monoclinic Al₆Sb₅As (Pm), neutral Sb vacancy (V_Sb) (site 2 of 5), 24-atom cell; GGA-PBEsol; average outward displacement of the defect's nearest neighbors -0.233 angstrom; maximum host-atom displacement Δr_max 0.523 angstrom
rhombohedral AlScY₂N₄ (R3̄m), O replacing N (O_N) (next to 3 Al and 3 Y), 1 in 16; GGA-PBE; unit cell dimension a 3.275 angstrom; unit cell dimension c 31.85 angstrom; average distance from the impurity site to the 6 nearest atoms 2.356 angstrom; volume change per atom -0.216 %
Heusler FeCo₂Ge, (110) slab, 8.0 Å film; revPBE (remark: doubtful: it includes the strain energy of another functional's geometry); specific surface energy 1.35 J/m2
B2 AgMg, (110) slab, 13.9 Å film; r²SCAN; vacuum work function 4.10 eV
MoS₂, neutral Mo vacancy (V_Mo) in a sheet, under -2.4% of biaxial strain in its plane, 36-atom cell; RPBE; conduction band minimum below the vacuum level 5.18 eV
orthorhombic Nb₂TaNa₃O₉ (Amm2); r²SCAN; CBM effective mass 0.51 m_e
orthorhombic InAlSc₂N₄ (Pmm2); LAK (remark: doubtful: it includes the strain energy of another functional's geometry); enthalpy of mixing ΔH_mix from the Pmmn end members ScInN₂ and ScAlN₂ 77.72 meV per atom
hexagonal Mg₂PCl (P6̄m2), (112̄0) slab, 13.4 Å film; GGA-PBE; theoretical lowest direct band-gap energy E_dir 1.549 eV
bcc Fe, (110) slab, 17.7 Å film; GGA-PBEsol; vacuum work function 4.97 eV; vs measured: work function 5.12 eV ((110) face)
Ti2SiGe (Pmn21); rSCAN; electronic DOS in a window of about ±0.2 eV centered on the Fermi energy 0.286 states/eV per atom
W₂RuZr₃Si₃, (010)-oriented slab, about 12 Å thick ({10-10} on the underlying hexagonal axes); HSE; theoretical band gap Eg 0.00 eV
orthorhombic TiSiO₄ (Cmmm), (100) slab, 12.6 Å film; HSE; E_vac − E_VBM 8.71 eV
trigonal Al₃AsP₂ (P3m1), Te replacing P (Te_P) (site 1 of 2), 1 in 18; GGA-PBEsol (remark: doubtful); M_tot per cell 0.234 μB; highest spin moment of any atom 0.003 μB
orthorhombic ordered Hf₀.₅Zr₀.₅O₂ (Pmmn), (010) slab, 7.1 Å film; LAK; E_vac − E_VBM 6.21 eV
orthorhombic Ti₄N₄Cl₃Br (Fmm2); r2SCAN+D3(BJ); theoretical lowest direct band-gap energy E_dir 0.890 eV
MnP-type NiSi, (100) slab, 12.8 Å film; PBE+D2; vacuum work function 4.82 eV; vs measured: NiSi (Pnma): work function 4.7 eV
monoclinic Pb₂K₃CsO₆ (Pm); GGA-PBEsol (remark: doubtful: the cell and its end members may not have kept one structure); enthalpy of mixing ΔH_mix from the Cmcm end members Cs₂PbO₃ and K₂PbO₃ -2.457 meV per atom
orthorhombic Ga₂Al₂SbAs₃ (Cmm2); B3LYP; theoretical band gap Eg 1.66 eV
wurtzite ZnS (P63mc), (11-20) surface, 5.8 Å film; PW91+U; conduction band minimum below the vacuum level 3.51 eV; vs measured: ZnS (phase not stated): electron affinity 3.9 eV (300 K)
orthorhombic Hf₃CN₂ (Immm); PET-MAD-S 1.6 (machine-learned potential); K0 225 GPa
rhombohedral SnZnAs₂ (R3m), C replacing As (C_As) (next to 1 Sn and 3 Zn), 1 in 14; GGA-PBEsol; substitution energy 2.73 eV
tetragonal Cr₂CuS₄ (I4₁/amd); GGA-PBE; unit cell dimension a 6.962 angstrom; unit cell dimension c 9.845 angstrom
C54 TiSi₂, (100) slab, 4.7 Å film; DFT-LDA; vacuum work function 4.16 eV; vs measured: TiSi2 (Fddd): work function 3.95 eV
cubic CdLi₃ (Fm3̄m), (110) slab, 7.0 Å film; GGA-PBEsol; average nearest-neighbor distance ⟨dNN⟩ 2.755 angstrom; vertical distance between the film's topmost and bottommost nuclei 4.681 angstrom; shortest interatomic distance 2.697 angstrom